Crystal & Space group & Case & Theory & Result & measured \\
\hline
As$_{2}$Sn$_{2}$Sr & R$\bar{3}$m & - & r2SCAN+rVV10 & elastic shear modulus 35 GPa; E 85 GPa & - \\
EuBeSbO5 & C2/c & - & r²SCAN & V/N 12 Å^3/atom & - \\
AgMgRhBr6 & Fdd2 & - & r2SCAN+rVV10 & E$_{form}$ -0.9 eV atom⁻¹ & - \\
Co$_{3}$Ni$_{2}$Rh & C2/m & double counting: fixed, kelvin: 600 & PBEsol+DMFT at 600 K with a fixed double counting & smaller of the magnetic-ion shares of the valence and conduction band edge states in DMFT, taken as 0 when no gap exists or a wide band sets it 0.0 % & - \\
AsCa$_{2}$ & I4/mmm & - & r²SCAN & calculated density 3.14 g/cm^3; crystal binding energy relative to isolated atoms 3.47 eV atom⁻¹; density of states at the Fermi level 0.17 per eV per atom & - \\
La2YbScO6 & P21/c & - & r²SCAN & V/N 14 Å^3/atom & - \\
CaC2-type C$_{2}$La & - & - & PBE & V/N 17 Å^3/atom & volume = 16.95 Å³/atom (diffraction) \\
In$_{2}$IrMg & Cmcm & - & r²SCAN & V/N 20 Å^3/atom & - \\